Calculated properties

At the HSE06 level, Mn3V6TiZr2 (Immm, #71) shows a theoretical VBM–CBM gap of 0.0 eV.
At the vdW-DF level, Si3Ge4 (C2/m) (at 1 GPa) shows a theoretical VBM–CBM gap of 0.8 eV.
At the DD-RSH-CAM level, CI3F3Si (C2/m, #12) (at 3 GPa) shows a theoretical lowest direct band-gap energy E_dir of 4.837 eV.
At the r²SCAN+D3(BJ) level, rhombohedral Bi2Se3 (R-3m) (+1% uniaxial strain along [11-20]) shows a mean atomic volume of 29 Å^3/atom. When unstrained Bi2Se3 (R-3m) is measured, the volume is 28.38 Å³/atom (diffraction).
According to PBEsol, GaPdRhNi (F-43m, #216) has a softest optical mode frequency at q = 0 (negative if unstable) of 159.1 1/cm.
At the HSE06 level, PbCd2SSe2 (Cm) shows a theoretical VBM–CBM gap of 2.4 eV.
At the EV93 level, C22H8S6 (P-1) shows a hole effective mass (harmonic mean over directions) of 5.314 m_0.
According to r²SCAN-L, AuBa (Pnma, #62) (uniaxial [010] strain of +1.5%) has a density of states within about 0.2 eV of the Fermi energy of 0.650 states/eV per atom.
According to PBEsol, sodium hexafluoroaluminate (I4/mmm, #139) (at 5 GPa) (remark: doubtful) has a hole effective mass (harmonic mean over directions) of 4.793 m_0.
At the r²SCAN+rVV10 level, PdS6Br2 (P-1, #2) (uniaxial [001] strain of +0.5%) shows a maximum first-shell S–neighbour separation r_max of 2.296 angstrom and an average transverse strain of -0.185 %.
According to PBEsol+DMFT, CaRu2S5O (Cm) (+2% uniaxial strain along [100], other dimensions held) has a largest paramagnetic-state d-shell local moment at long times of 0.220 μ_B, a largest instantaneous d-shell moment m_inst of 1.446 μ_B and a QP mass enhancement of 1.285.
At the DD-PBE0 level, C5H11NO2 (P21/c, #14) (at 6 GPa) shows a theoretical lowest direct band-gap energy E_dir of 9.334 eV.
According to r2SCAN, ScGaInBN4 (Pm) has a mean atomic volume of 12 Å^3/atom.
According to PET-OMAD-S (machine-learned potential), TiCuTlTe3 (P21/m, #11) has a ΔEf of -0.4 eV per atom.
At the HSE06+D3(BJ) level, SnH3BCl5NSi (P21/m, #11) shows a theoretical VBM–CBM gap of 6.2 eV.
At the evGW0@r²SCAN level, BaSrSnO4 (Cmc21) shows a theoretical VBM–CBM gap of 5.0 eV.